HSE06 gives stannite Cu2ZnSiTe4 a magnetic moment of 0.00 μ_B/atom.

r²SCAN predicts that the Ga2AsS (1 1 0) surface (space group P4/mmm) has a surface energy per unit area of 0.31 J/m^2.

r²SCANh predicts that Mg3MoO6 (space group R3) has a calculated bandgap of 3.68 eV.

r²SCAN predicts that the Cu2GaTe3 (0 1 0) surface (space group Cc) has a surface energy per unit area of 0.43 J/m^2.

r²SCAN, averaged at 300 K, over all directions gives LiSrBS3 (space group Pnma) a mean hole effective mass mh* of 1.65 m₀.

r²SCAN+rVV10 predicts that Zr4GeTe5 (space group C2/m) has a ΔEf of -1.02 eV atom⁻¹.

GGA-PBEsol gives the Al5Ge (1 0 0) surface (space group Cmmm) a vacuum work function of 4.25 eV.

r²SCAN gives Th5Ru19P12 (space group P-62m) a modulus of rigidity of 104 GPa and a Young's modulus of 271 GPa.

r²SCANh gives LiTaO3 (space group Pnma) a calculated bandgap of 4.07 eV. Measurements on LiTaO3 (R3c) find a band gap of 4.8 eV.

r²SCAN gives a neutral yttrium vacancy in Y2CoNi5 (space group R3m) a total magnetic moment difference (cell with one vacancy minus perfect cell) of 1.82 μ_B.

r²SCAN gives Y3GeN2 (space group P63/mmc) a mean atomic volume of 17.7 A^3/atom.

r²SCAN gives K4OsO4 (space group C2/m) a mean atomic volume of 19.0 A^3/atom.

r²SCAN gives La6P2Se3S (space group C2/m) a magnetic moment of 0.00 μ_B/atom.

HSE06 predicts that LuInO3 (space group Ibca) has a mean atomic volume of 13.6 A^3/atom.

r²SCAN+rVV10 gives PbHfS3 (space group Pnma) a mean atomic volume of 23.5 A^3/atom. In the lab, PbHfS3 (Pnma) shows a volume of 23.40 Å³/atom (diffraction).

r²SCAN+rVV10 predicts that Zr4ZnGa10Al (space group P4mm) has a ΔEf of -0.52 eV atom⁻¹.